{"formula": "Pt2ZnGa2", "sg": "P4/mbm", "case": "(100) surface, 3.5 Å film", "xc": "HSE", "theoretical band gap [eV]": 0.00}
{"formula": "Ni2SiO4", "sg": "Fd-3m", "xc": "r²SCAN", "largest spin moment on one atom [μB]": 1.683, "lab value": "Ni2SiO4 (Pnma): ordered moment = 2.08 μB (for Ni, the larger of two sites' moments, at 2 K, by neutron diffraction, on a powder)"}
{"formula": "niobium vanadium carbide (NbV5C4)", "sg": "P4/m", "xc": "LDA", "theoretical band gap [eV]": 0.00}
{"formula": "As3 Ge1 Te3 Y8", "sg": "R-3m", "case": "neutral carbon interstitial, 30-atom cell, from the pure elements", "xc": "r²SCAN", "defect formation energy [eV]": -0.52}
{"formula": "La-Ga-Al compound La2GaAl5", "sg": "Amm2", "xc": "HSE", "volume [Å³/atom]": 22.2}
{"formula": "Cs2 La2 S1 Se1 Te2", "sg": "Pm", "xc": "PET-OMAD-S (machine-learned potential)", "volume [Å³/atom]": 37.1}
{"formula": "Se3 Te1 Ti1 Zr1", "sg": "P3m1", "case": "gallium on the titanium site, 1 in 4", "xc": "r²SCAN", "density of states within about 0.4 eV of the Fermi level [states/eV per atom]": 0.199}
{"formula": "Br1 F2 Ge1 Tl1", "sg": "P-1", "case": "neutral thallium vacancy, 30-atom cell", "xc": "r²SCAN+rVV10", "mean outward shift of the defect site's first shell of neighbours [Å]": -0.054, "largest shift of a host atom [Å]": 0.592}
{"formula": "Nb-Mo-Cr compound Nb6MoCr", "sg": "I4/mmm", "case": "(100) facet, 4.5 Å film", "xc": "SevenNet-0 (machine-learned potential)", "surface energy [J/m2]": 2.30}
{"formula": "Ca5MgS6", "sg": "C2/m", "xc": "GW (G0W0@r²SCAN)", "theoretical band gap [eV]": 4.36}
{"formula": "Ti-Co compound TiCo", "sg": "Cmcm", "case": "(001) facet, 6.0 Å film", "xc": "MEAM (force field)", "surface energy [J/m2]": 2.40}
{"formula": "HP2-silicon(IV) sulfide", "sg": "P21/c", "case": "cobalt on the silicon site (site 3 of 3), 1 in 12", "xc": "HSE", "theoretical widest gap near the Fermi level [eV]": 1.491, "theoretical gap between filled and empty levels [eV]": 1.491, "net spin moment of the cell [μB]": 3, "largest spin moment on one atom [μB]": 2.565}
{"formula": "Bi2 Se1 Te2", "sg": "P21/m", "case": "(010) facet, 4.3 Å film", "xc": "HSE", "mean distance to the nearest neighbour [Å]": 2.775, "distance between the film's outermost nuclei [Å]": 3.551, "shortest distance between two atoms [Å]": 2.642}
{"formula": "magnesium cadmium zinc oxide (MgCd2Zn2O5)", "sg": "I-4m2", "case": "neutral oxygen vacancy (next to 4 Zn), 50-atom cell, from the pure elements", "xc": "r²SCAN", "defect formation energy [eV]": 4.11}
{"formula": "Mn-W-Ir compound MnWIr6", "sg": "P-6m2", "xc": "PET-OMat-S (machine-learned potential)", "remark": "not the ground state", "shear modulus (Hill average) [GPa]": 151.8, "Young's modulus (Hill average) [GPa]": 386.3, "highest zone-centre vibration of the computed cell [cm⁻¹]": 204.2, "energy of mixing from WIr3 and MnIr3 in the P63/mmc structure [meV/atom]": -1.426, "Poisson's ratio (Hill average)": 0.273, "longitudinal speed of sound in a polycrystal [km/s]": 4.913}
{"formula": "lithium thallium chloride (Li2TlCl3)", "sg": "Immm", "xc": "r²SCAN", "hole mass (harmonic mean over directions) [m_e]": 0.857}
{"formula": "Nb-Ta-Mo compound NbTaMo7", "sg": "Fmm2", "xc": "HSE", "energy of formation [eV/atom]": -0.09}
{"formula": "AgAl7", "sg": "R-3m", "case": "(11-20) surface, 4.3 Å film", "xc": "HSE", "theoretical band gap [eV]": 0.00}
{"formula": "Sc-Pd-Zn compound Sc3Pd2Zn7", "sg": "C2/m", "case": "neutral scandium-on-zinc antisite defect (site 2 of 3), 36-atom cell", "xc": "r²SCAN", "density of states within about 0.4 eV of the Fermi level [states/eV per atom]": 0.678}
{"formula": "Pd2Ni2GeSi", "sg": "P4mm", "case": "Au substituting for Ni, 1 in 8", "xc": "r²SCAN+rVV10", "density of states within about 0.4 eV of the Fermi level [states/eV per atom]": 0.291}
{"formula": "hexagonal zirconium(II) oxide", "xc": "v2-sregTM", "density of states within about 0.2 eV of the Fermi level [states/eV per atom]": 0.035}
{"formula": "zirconium gold germanide (Zr2AuGe2)", "sg": "P4/mbm", "case": "scandium on the zirconium site, 1 in 12", "xc": "HSE", "substitution energy [eV]": -0.42}
{"formula": "C3 O1 Sc8", "sg": "R-3m", "case": "neutral native carbon interstitial, 48-atom cell", "xc": "r²SCAN", "density of states within about 0.4 eV of the Fermi level [states/eV per atom]": 0.535}
{"formula": "Fe-Co-Pt compound Fe2CoPt3", "sg": "P2/m", "case": "(001) facet, 13.0 Å film", "xc": "r²SCAN+rVV10", "density of states within about 0.2 eV of the Fermi level [states/eV per atom]": 0.719, "spin polarisation near the Fermi level [%]": -59.05, "largest spin moment on one atom [μB]": 3.436}